| Compound | Space group | Case | Method | Remark | Result | lab value |
|---|---|---|---|---|---|---|
| Ni8Pd3Co | C2/m | - | PET-OMat-S (machine-learned potential) | - | transverse acoustic velocity v_T in polycrystalline form 2.843 km s⁻¹; elastic-constant Debye temperature T_D 413.3 K | - |
| LaY | P-3m1 | - | PET-OMAD-S (machine-learned potential) | - | average volume per atom 32.7 A^3/atom | - |
| CaLa2SnO6 | R3 | - | DFT-HSE06 | - | computed E_g^dir 5.755 eV | - |
| CdZn3Se4 | R3m | at 3 GPa | DFT-HSE06 | without LO-TO splitting | highest Γ-point phonon frequency 249 cm-1 | - |
| Ru2HfSi2 | I4/mmm | - | SevenNet-0 (machine-learned potential) | - | elastic stiffness constant C44 0.34 GPa; Hill-averaged Poisson ratio 0.457; polycrystalline longitudinal sound velocity 4.466 km s⁻¹; transverse acoustic velocity v_T in polycrystalline form 1.263 km s⁻¹; elastic-constant Debye temperature T_D 171.7 K | - |
| Ca2AsP7 | P1 | - | evGW0@r2SCAN | - | computed E_g 1.25 eV | - |
| PdZr | P4/nmm | - | PBEsol+SOC | - | E_form -0.60 eV per atom | PdZr (Cm): formation enthalpy -122.6 kJ/mol (high-temperature mixing calorimetry at 1400 K) |
| Zn4PbSe2Te3 | R3m | - | RS-DDH+SOC | - | computed E_g^dir 1.034 eV | - |